Calculated properties

We ran r2SCAN on the (101) surface of Al₃Cu₂Ru (space group P4/mmm) (14.2 Å thick layer) and found that its electronic DOS in a window of about ±0.2 eV centered on the Fermi energy is 0.294 states/eV per atom. We ran rev-vdW-DF2 on In₂AlPBi₂ (space group I4̄m2) and found that its mean atomic volume is 32.9 A^3/atom. We ran r2SCAN+D3(BJ)-ATM+SOC on a 2D form of ordered SnS₁.₅Te₀.₅ (space group C2/m) (number of layers: 2) and found that its CBM depth below vacuum is 5.25 eV. When a neutral S vacancy (6-fold site) in Ba6ZrS8 (space group Fm-3m) (30-atom cell, from the pure elements) is calculated with r2SCAN+D3(BJ)-ATM, the formation energy E_f is 5.47 eV. When the (010) surface of TaCo6Al5 (space group Cmmm) (12.2 Å film) is calculated with HSE06 (remark: doubtful: it includes the strain energy of another functional's geometry), the surface energy σ is 1.96 J m-2. When Co₃MnB₂ (space group Fmm2) is calculated with PBEsol, the mean atomic volume is 8.6 A^3/atom. When CuGe₂P₃ (space group Imm2) is calculated with BEEF-vdW, the electronic DOS in a window of about ±0.4 eV centered on the Fermi energy is 0.092 states/eV per atom. We ran r2SCAN on Ta2CuPtPd12 (space group I4/mmm) and found that its heat of formation is -0.33 eV atom⁻¹. When Bi₆Ca₈Sr (space group R3̄) is calculated with PBEsol, the electron effective mass m* is 0.09 m0. When the (112̄0) surface of Ni₂PdCo₃ (space group P3m1) (5.1 Å thick layer) is calculated with PBEsol, the net spin moment is 1.18 μB/atom. When a neutral arsenic-on-silicon antisite in VTaSi₂As₂ (space group P4mm) (vs. pure elements, 24 atoms/cell) is calculated with MACE-MPA-0 (machine-learned potential), the formation energy E_f is 0.55 eV. We ran PBEsol on BaBePH (space group P3m1) and found that its VRH shear modulus G is 47.77 GPa, its E_Hill is 114.6 GPa, its elastic constant C11 is 132.2 GPa, its elastic constant C12 is 26.10 GPa, its elastic constant C13 is 37.05 GPa and its elastic constant C33 is 108.8 GPa. When InSeS (space group Cm) is calculated with HSE06+D3(BJ), the mean atomic volume is 23.3 A^3/atom. We ran HSE06 on HfPb₅BaO₈ (space group Immm) and found that its theoretical band-gap energy is 1.68 eV. We ran HSE06 on CdCa₂As₂ (space group Cmc2₁) and found that its a-axis lattice constant is 4.318 angstrom, its cell parameter along the b axis is 16.45 angstrom, its length of lattice vector c is 7.231 angstrom, its density is 4.429 g/cc, its average nearest-neighbor distance is 2.797 angstrom and its separation of the closest pair of atoms is 2.656 angstrom. In experiments on it, a = 4.316, b = 16.506, c = 7.142 Å (single crystal, single-crystal X-ray diffraction, on the paper's own axes). When the (100) surface of CuHfSiAs (space group P4/nmm) (5.4 Å thick layer) is calculated with PBEsol, the surface energy σ is 1.96 J m-2. When WNb₂S₅Se (space group Cm) is calculated with vdW-DF (remark: doubtful: it includes the strain energy of another functional's geometry), the heat of formation is -1.04 eV atom⁻¹. We ran HSE06 on the (110) surface of SnAg₄Au₄ (space group I4/mmm) (6.3 Å thick layer) (remark: doubtful) and found that its electronic DOS in a window of about ±0.2 eV centered on the Fermi energy is 0.334 states/eV per atom. When Ag substituting for Ir in V6IrAl (space group Pm-3) (1 in 4) is calculated with PBEsol, the electronic DOS in a window of about ±0.4 eV centered on the Fermi energy is 1.069 states/eV per atom. When InPd₂SbBi (space group C2/m) is calculated with r2SCAN, the Debye temperature from elastic wave velocities is 197.4 K. When Se substituting for I (site 2 of 2) in SrI2 (space group R-3m) (1 in 16) is calculated with r2SCAN+D3(BJ), the total magnetization of the cell is 1 μ_B. When the (100) surface of Au2Ag3Cu2 (space group Cmmm) (10.2 Å film) is calculated with HSE03, the work function φ is 4.33 eV. When CuYSrSe₃ (space group P2₁/m) is calculated with PBEsol, the mean atomic volume is 24.4 A^3/atom. When the (110) surface of AlTl₂NaF₆ (space group Fm3̄m) (11.7 Å thick layer) is calculated with vdW-DF3-opt2, the IP is 6.96 eV.